| compound | space group | method | volume per atom [A^3/atom] | expt. |
|---|---|---|---|---|
| manganese(II) oxide (MnO) | F-43m, cubic | PET-OMat-S (machine-learned potential) | 14.3 | MnO (Fm-3m): volume 10.97 Å³/atom (diffraction) |
| InGa4Al2P7 | R3m, rhombohedral | PBEsol | 20.9 | - |